When tetragonal SrPt<sub>2</sub>SiGe (I4mm) is calculated with MACE-MPA-0 (machine-learned potential), the shear modulus (Hill average) is 15.60 GPa, the Young's modulus (Hill average) is 43.75 GPa, the elastic constant C11 is 136.1 GPa, the elastic constant C12 is 24.40 GPa, the elastic constant C13 is 62.25 GPa and the elastic constant C33 is 102.9 GPa.
We ran DFT (LDA) on rhombohedral Pb<sub>2</sub>SBr<sub>2</sub> (R-3m) and found that its shear modulus (Hill average) is 16.86 GPa, its Young's modulus (Hill average) is 43.81 GPa, its elastic constant C11 is 64.32 GPa, its elastic constant C12 is 22.69 GPa and its elastic constant C13 is 27.39 GPa.
We ran MACE-MPA-0 (machine-learned potential) on monoclinic BaSeP<sub>2</sub>O<sub>8</sub> (C2/m) and found that its shear modulus (Hill average) is 36.00 GPa, its Young's modulus (Hill average) is 91.35 GPa, its Poisson's ratio (Hill average) is 0.269, its longitudinal speed of sound in a polycrystal is 5.441 km/s, its transverse speed of sound in a polycrystal is 3.060 km/s and its elastic Debye temperature is 414.6 K.
We ran PET-OMat-S (machine-learned potential) on Pt5Ge (Cmmm) and found that its shear modulus (Hill average) is 29.07 GPa, its Young's modulus (Hill average) is 83.36 GPa, its Poisson's ratio (Hill average) is 0.434, its longitudinal speed of sound in a polycrystal is 3.657 km/s, its transverse speed of sound in a polycrystal is 1.251 km/s and its elastic Debye temperature is 169.4 K.
When cubic Nb<sub>2</sub>MoNi (Fm-3m) is calculated with PET-OMat-S (machine-learned potential), the shear modulus (Hill average) is 50.25 GPa, the Young's modulus (Hill average) is 138.1 GPa, the elastic constant C11 is 224.3 GPa, the elastic constant C12 is 162.1 GPa, the elastic constant C44 is 69.32 GPa and the Poisson's ratio (Hill average) is 0.374.
We ran DFT-r2SCAN on cubic WPd<sub>3</sub> (Pm-3n) (in the WNi<sub>3</sub> lattice) and found that its shear modulus (Hill average) is 140.3 GPa, its Young's modulus (Hill average) is 395.0 GPa, its elastic constant C11 is 1269 GPa, its elastic constant C12 is 436.7 GPa, its elastic constant C44 is 53.43 GPa and its Poisson's ratio (Hill average) is 0.408.
When monoclinic Sb<sub>4</sub>S<sub>2</sub>TeSeCl<sub>4</sub> (Cm) is calculated with PET-OMat-S+D3(BJ) (machine-learned potential) (remark: doubtful: it relaxed to a cell whose proportions differ from the given one's by over 8%), the shear modulus (Hill average) is 10.49 GPa, the Young's modulus (Hill average) is 27.20 GPa and the Poisson's ratio (Hill average) is 0.296.
When orthorhombic YbRuS<sub>3</sub> (Pnma) is calculated with DFT-PBEsol, the shear modulus (Hill average) is 41.91 GPa, the Young's modulus (Hill average) is 110.3 GPa, the Poisson's ratio (Hill average) is 0.316, the longitudinal speed of sound in a polycrystal is 4.665 km/s, the transverse speed of sound in a polycrystal is 2.421 km/s and the elastic Debye temperature is 312.5 K.
We ran SevenNet-l3i5 (machine-learned potential) on monoclinic Hf<sub>4</sub>Ni<sub>3</sub>Au (Pm) and found that its shear modulus (Hill average) is 24.44 GPa, its Young's modulus (Hill average) is 69.25 GPa, its Poisson's ratio (Hill average) is 0.417, its longitudinal speed of sound in a polycrystal is 3.625 km/s, its transverse speed of sound in a polycrystal is 1.370 km/s and its elastic Debye temperature is 178.8 K.
When monoclinic ZrNi<sub>3</sub>Ge<sub>4</sub> (Pm) is calculated with MACE-MPA-0 (machine-learned potential), the shear modulus (Hill average) is 20.82 GPa, the Young's modulus (Hill average) is 58.67 GPa, the Poisson's ratio (Hill average) is 0.409, the longitudinal speed of sound in a polycrystal is 4.250 km/s, the transverse speed of sound in a polycrystal is 1.667 km/s and the elastic Debye temperature is 225.8 K.
We ran EAM (force field) on tetragonal Co<sub>3</sub>Pd<sub>5</sub> (P4/mmm) and found that its shear modulus (Hill average) is 61.90 GPa, its Young's modulus (Hill average) is 168.1 GPa, its elastic constant C11 is 295.6 GPa, its elastic constant C12 is 123.1 GPa, its elastic constant C13 is 174.9 GPa and its elastic constant C33 is 235.0 GPa.
When tetragonal CoNi<sub>12</sub>Li<sub>3</sub> (P4/mmm) is calculated with PET-OMat-S (machine-learned potential), the shear modulus (Hill average) is 68.18 GPa, the Young's modulus (Hill average) is 177.3 GPa, the elastic constant C11 is 195.0 GPa, the elastic constant C12 is 124.9 GPa, the elastic constant C13 is 126.0 GPa and the elastic constant C33 is 186.8 GPa.
We ran MACE-MPA-0 (machine-learned potential) on PtIrNi2Al4 (Pmm2) and found that its shear modulus (Hill average) is 52.16 GPa, its Young's modulus (Hill average) is 143.6 GPa, its Poisson's ratio (Hill average) is 0.377, its longitudinal speed of sound in a polycrystal is 5.220 km/s, its transverse speed of sound in a polycrystal is 2.323 km/s and its elastic Debye temperature is 330.6 K.
We ran rev-vdW-DF2 on trigonal In<sub>2</sub>Zn<sub>2</sub>O<sub>5</sub> (P-3m1) and found that its shear modulus (Hill average) is 24.12 GPa, its Young's modulus (Hill average) is 65.63 GPa, its elastic constant C11 is 193.8 GPa, its elastic constant C12 is 139.2 GPa and its elastic constant C13 is 31.97 GPa.
We ran SevenNet-0 (machine-learned potential) on MgLiCuSnSTe3 (P1) and found that its shear modulus (Hill average) is 9.62 GPa, its Young's modulus (Hill average) is 26.35 GPa, its Poisson's ratio (Hill average) is 0.369, its longitudinal speed of sound in a polycrystal is 3.210 km/s, its transverse speed of sound in a polycrystal is 1.462 km/s and its elastic Debye temperature is 159.8 K.
We ran PET-OMAD-S+D3(BJ) (machine-learned potential) on tetragonal AgCuMgSiS<sub>4</sub> (I-4) and found that its shear modulus (Hill average) is 20.09 GPa, its Young's modulus (Hill average) is 55.69 GPa, its elastic constant C11 is 103.3 GPa, its elastic constant C12 is 74.98 GPa, its elastic constant C13 is 71.47 GPa and its elastic constant C33 is 91.15 GPa.
When monoclinic Mg<sub>2</sub>CrTaN<sub>4</sub> (P2/m) is calculated with SevenNet-0 (machine-learned potential), the shear modulus (Hill average) is 76.24 GPa, the Young's modulus (Hill average) is 202.0 GPa, the Poisson's ratio (Hill average) is 0.325, the longitudinal speed of sound in a polycrystal is 6.604 km/s, the transverse speed of sound in a polycrystal is 3.364 km/s and the elastic Debye temperature is 514.1 K.
When Ta3GeN (Cmcm) is calculated with PET-OMat-S (machine-learned potential), the shear modulus (Hill average) is 79.05 GPa, the Young's modulus (Hill average) is 211.9 GPa, the Poisson's ratio (Hill average) is 0.340, the longitudinal speed of sound in a polycrystal is 4.761 km/s, the transverse speed of sound in a polycrystal is 2.343 km/s and the elastic Debye temperature is 321.1 K.
We ran rigid-ion Morse (force field) on hexagonal BaSi<sub>4</sub>O<sub>9</sub> (P-6c2) and found that its shear modulus (Hill average) is 51.87 GPa, its Young's modulus (Hill average) is 136.8 GPa, its elastic constant C11 is 205.6 GPa, its elastic constant C12 is 64.90 GPa, its elastic constant C13 is 81.79 GPa and its elastic constant C33 is 281.5 GPa.
We ran DFT-r2SCAN on monoclinic Ag<sub>4</sub>CuAl<sub>3</sub> (P2/m) (remark: doubtful) and found that its shear modulus (Hill average) is 36.56 GPa, its Poisson's ratio (Hill average) is 0.351, its longitudinal speed of sound in a polycrystal is 4.580 km/s, its transverse speed of sound in a polycrystal is 2.194 km/s and its elastic Debye temperature is 293.1 K.
When orthorhombic ordered In<sub>0.25</sub>Al<sub>0.75</sub>P<sub>0.25</sub>Sb<sub>0.75</sub> (Pmm2) is calculated with DFT-PBEsol, the shear modulus (Hill average) is 28.55 GPa, the Young's modulus (Hill average) is 73.35 GPa, the Poisson's ratio (Hill average) is 0.285, the Vickers hardness (empirical estimate) is 4.310 GPa and the longitudinal speed of sound in a polycrystal is 4.649 km/s.
We ran PET-OMAD-S (machine-learned potential) on Ru5RhPt2 (P3m1) and found that its shear modulus (Hill average) is 124.6 GPa, its Young's modulus (Hill average) is 328.9 GPa, its elastic constant C11 is 527.1 GPa, its elastic constant C12 is 193.3 GPa, its elastic constant C13 is 195.9 GPa and its elastic constant C33 is 511.9 GPa.
When CoPt3 (Pm-3m) is measured, the C11 is 297 GPa (L12 ordered (Cu3Au type), single crystal, 300 K, inelastic neutron scattering) and the C44 is 102 GPa (L12 ordered (Cu3Au type), single crystal, 300 K, inelastic neutron scattering). We ran PET-OMat-S (machine-learned potential) on L12 CoPt<sub>3</sub> and found that its shear modulus (Hill average) is 80.51 GPa, its Young's modulus (Hill average) is 214.8 GPa, its elastic constant C11 is 291.1 GPa, its elastic constant C12 is 177.2 GPa, its elastic constant C44 is 101.6 GPa and its Poisson's ratio (Hill average) is 0.334.
When cubic SrCr<sub>7</sub>O<sub>12</sub> (Im-3) is calculated with MACE-MPA-0 (machine-learned potential), the shear modulus (Hill average) is 61.76 GPa, the Young's modulus (Hill average) is 166.2 GPa, the elastic constant C11 is 293.8 GPa, the elastic constant C12 is 122.4 GPa, the elastic constant C44 is 49.49 GPa and the Poisson's ratio (Hill average) is 0.346.